crystal, space group, case, theory, remark, result, measured
ordered Hf₀.₅Zr₀.₅NbO₄, Pmm2, -, GGA-PBE, -, lattice constant a 3.577 Å; cell length b 3.588 Å; length of lattice vector c 10.36 Å; density 7.285 g/cm^3; ⟨d_NN⟩ 2.051 Å; d_min(Nb–first shell) 2.037 Å, -
ordered SnSe₀.₅Te₁.₅, Imm2, -, rev-vdW-DF2, -, ΔH_f -0.12 eV/atom, -
NiRu, Pm-3m, in the NiAl lattice, GGA-PBEsol, -, calculated electronic band gap 0.00 eV, -
Hg₃SSeTe, P3m1, -, TPSS, -, ΔH_f -0.11 eV/atom, -
rock-salt HfN, -, (111)-plane biaxial strain: +1.2%, GGA-PBE, doubtful, strain-induced change in total energy 4.346 meV atom⁻¹, -
SbSBr, Pnma, -, PBE+D3(BJ), -, ε_s 47.6, -
Cd₂Zn₄S₃Te₃, Cm, (001)-plane biaxial strain: +1%, MACE-MPA-0 (machine-learned potential), -, strain-induced change in total energy 1.030 meV atom⁻¹; average in-plane stress (σ_xx + σ_yy)/2 (tensile > 0) 0.617 GPa, -
MoSSe, P63mc, -0.8% uniaxial strain along [1-100], GFN1-xTB (tight binding), doubtful: it relaxed to a cell whose proportions differ from the given one's by over 8%, cell volume per atom 18.8 A^3/atom, -
NaH₄BO₄, P2₁/c, under an applied pressure of 1 GPa, PET-OMAD-S+D3(BJ) (machine-learned potential), -, cell volume per atom 8.0 A^3/atom, NaH4BO4 (P21/c) at ambient pressure: volume 8.88 Å³/atom (diffraction)
kappa-Fe₃AlC, Pm-3m, -, r²SCAN, -, magnetic moment 1.05 μB per atom, -
ordered In₀.₅Ga₀.₅As₀.₅Sb₀.₅, Cm, (010)-plane biaxial strain: +1%, GGA-PBEsol, -, cell volume per atom 29.1 A^3/atom, -
PtNiGe, I-4m2, -, r2SCAN+rVV10, -, density of electronic states g(E) within roughly 0.2 eV on either side of the Fermi level 0.298 states/eV per atom; avg. Fermi velocity v_F 8.872 10⁵ m/s, -
ZrGeSi2O8, C2/m, -, GGA-PBEsol, -, calculated lowest direct band-gap energy E_dir 2.985 eV, -
α-TeO₂, -, "under uniaxial strain of -3.6% in the [110] direction, other dimensions fixed", GGA-PBEsol, without LO-TO splitting, highest optical phonon frequency at Γ 731 cm^-1, "unstrained TeO2 (alpha-TeO2 tetragonal, P41212): highest zone-centre phonon 784 cm⁻¹ (single crystal, polarized Raman)"
GeSb₂Se₂Te₂, -, two-dimensional structure, GGA-PBEsol, -, lattice constant a 4.061 Å; ⟨d_NN⟩ 2.839 Å; out-of-plane distance between the outermost atoms 10.73 Å, -
Ba3BPO3, P63/mmc, -1% biaxial strain in the (0001) plane, GGA-PBEsol, -, strain-induced change in total energy 2.007 meV atom⁻¹; average in-plane stress (σ_xx + σ_yy)/2 (tensile > 0) -1.389 GPa, -